Calculated properties

| Formula | Symmetry | Case | Functional | Remark | top zone-centre optical mode [1/cm] | observed |
|---|---|---|---|---|---|---|
| Cd5MgS4Te2 | P1, triclinic | - | PET-MAD-S 1.6 (machine-learned potential) | without LO-TO splitting | 333 | - |
| MoP | P-6m2 | -1.5% biaxial strain in the (11-20) plane | DFT (r2SCAN) | without LO-TO splitting | 424 | unstrained MoP (P-6m2): highest zone-centre phonon 409 cm⁻¹ (single crystal, Raman at room temperature) |
| Cd3GaIn2P3Se3 | Cm, monoclinic | (010) in-plane biaxial strain of -0.8% | hybrid DFT (HSE06) | without LO-TO splitting | 351 | - |
| C15 HfV2 | - | - | hybrid DFT (HSE06) | without LO-TO splitting | 146 | - |
| Sb2Se5Sn | P1, triclinic | - | r²SCAN+D3(BJ) | without LO-TO splitting | 247 | - |
| AcAgOSe | P4/nmm, tetragonal | (110) in-plane biaxial strain of +1.5% | DFT (r2SCAN) | without LO-TO splitting | 422 | - |
| Fe3O4 | Fd-3m, cubic | at a pressure of 5 GPa | DFT (r2SCAN) | doubtful; without LO-TO splitting | 646 | Fe3O4 (magnetite (inverse spinel), Fd-3m) at ambient pressure: highest zone-centre phonon 667 cm⁻¹ (micro-Raman) |
| ordered HfPtZn0.5Hg0.5 | C2/m, monoclinic | (001) in-plane biaxial strain of -0.8% | DFT (r2SCAN) | without LO-TO splitting | 199 | - |
| Ta2GeSi3 | Cm | - | DFT-PBEsol | without LO-TO splitting | 337 | - |
| CaMg2Au2 | I4/mmm | - | DFT-PBEsol | without LO-TO splitting | 303 | - |
| CaRh2TlSi | I4mm | at 5 GPa | SevenNet-0 (machine-learned potential) | without LO-TO splitting | 366 | - |
| FeMgPt2 | P4/mmm, tetragonal | - | rVV10 | without LO-TO splitting | 291 | - |
| AlGa2NP2 | Imm2, orthorhombic | at a pressure of 8 GPa | DFT (r2SCAN) | without LO-TO splitting | 601 | - |
| VMo2W3 | P4/mmm | on the lattice of VNb2W3 | hybrid DFT (HSE06) | without LO-TO splitting | 320 | - |
| PbS4Te2Zn5 | Cm, monoclinic | fixed HgZn5S4Te2 cell | hybrid DFT (HSE06) | without LO-TO splitting | 331 | - |
| ordered Ba0.8Sr0.2O | I4/m, tetragonal | [110], [001] shear strain component = +3.38% | r²SCAN+D4 | without LO-TO splitting | 311 | - |